DFT results

Formula & Space group & System & Theory & Remark & Result & observed \\
\hline
CaNiB3O7 & Cmme & - & PBE+U & - & largest atomic spin magnetic moment 1.320 μ_B & - \\
Ca$_3$VSe$_4$ & Pm$\bar{3}$m, no. 221 & - & DFT (PBEsol) & - & atomic volume 23.3 Å³/atom & - \\
As$_{2}$I$_{2}$SnZr & P2/m & - & PBE+D3(BJ) & - & atomic volume 29.6 Å³/atom & - \\
Hf$_3$Si$_3$N$_8$ & Pm, no. 6 & on the lattice of Ge3Si3N8 & PBE0@PBE & - & calculated lowest direct bandgap 3.558 eV & - \\
ZrNbTi$_2$Si$_4$ & Pmm2, no. 25 & - & PET-OMat-S (machine-learned potential) & - & atomic volume 16.1 Å³/atom & - \\
Na$_2$Si$_2$O$_5$ & P4/mmm, no. 123 & +0.5% biaxial strain in the (100) plane & MACE-MPA-0+D3(BJ) (machine-learned potential) & - & atomic volume 9.7 Å³/atom & unstrained Na2Si2O5 (P21/c): volume = 12.80 Å³/atom (diffraction) \\
tetragonal InTe & - & - & DFT (PBE) & without LO-TO splitting & highest optical phonon frequency at Γ 177 1/cm & - \\
C15 LuFe$_2$ & Fd$\bar{3}$m, no. 227 & no spin & DFT (PBE) & - & near-Fermi-level density of states (DOS, window half-width ≈ 0.2 eV) 2.124 states/eV per atom; relative energy vs. the run started from ferromagnetic order 233.4 meV per Fe atom & - \\